{"formula": "B1 CdS", "case": "biaxially strained by +4.5% in the (001) plane, cell otherwise fixed", "xc": "MACE-MPA-0 (machine-learned potential)", "energy relative to the unstrained structure [meV/atom]": 35.87, "average in-plane stress (σ_xx + σ_yy)/2 (tensile > 0) [GPa]": 5.282}
{"formula": "rhombohedral perovskite RbGeI3", "case": "under biaxial strain of +1.5% in the (10-10) plane", "xc": "PBEsol", "remark": "doubtful: the k-mesh, or the interpolation on it, may be too coarse", "CBM effective mass [m0]": 0.13}
{"formula": "orthorhombic HfSi2O6", "sg": "C222", "xc": "HSE06@PBE", "calculated E_gap [eV]": 6.6}
{"formula": "rhombohedral Zn2AsI", "sg": "R-3m", "xc": "PET-MAD-S 1.6 (machine-learned potential)", "stiffness matrix element C11 [GPa]": 93.45, "stiffness matrix element C12 [GPa]": 40.82, "stiffness matrix element C13 [GPa]": 22.45, "stiffness matrix element C33 [GPa]": 92.07, "stiffness matrix element C44 [GPa]": 8.51}
{"formula": "ZrNiSi2", "sg": "P4/mmm", "xc": "PET-OMat-S (machine-learned potential)", "compression modulus [GPa]": 130}
{"formula": "wurtzite AlN", "sg": "P63mc", "lab value": "C44 = 123 GPa (hexagonal, single crystal, extracted by fitting measured SAW data, surface acoustic wave velocities), Poisson's ratio = 0.26, Knoop hardness = 11.8 GPa (ceramic), longitudinal speed of sound = 10.7 km/s (ceramic, density 3.23 g/cm3), transverse speed of sound = 6333 m/s (wurtzite), Debye temperature = 966 K (single crystal, from elastic constants, average of measured single-crystal elastic constants)", "xc": "PET-OMAD-S+D3(BJ) (machine-learned potential)", "stiffness matrix element C44 [GPa]": 105.8, "Poisson's ratio ν_H in the Hill approximation": 0.254, "hardness (Vickers, empirical estimate) [GPa]": 17.95, "v_L (polycrystal) [km s⁻¹]": 10.44, "v_t (polycrystal) [km s⁻¹]": 5.991, "Debye temperature from elastic wave velocities [K]": 911.2}
{"formula": "rhombohedral ordered Mg0.5Zn0.5Se", "sg": "R-3m", "xc": "PBEsol", "lattice parameter along the a axis [angstrom]": 3.795, "unit-cell parameter c [angstrom]": 18.59, "D_calc [g/cm^3]": 5.321, "average nearest-neighbor distance [angstrom]": 2.665}
{"formula": "monoclinic ordered Si0.5Ge0.25Sn0.25", "sg": "Pm", "case": "under biaxial strain of +1.5% in the (010) plane", "xc": "r2SCAN", "energy relative to the unstrained structure [meV/atom]": 5.189, "average in-plane stress (σ_xx + σ_yy)/2 (tensile > 0) [GPa]": 2.262}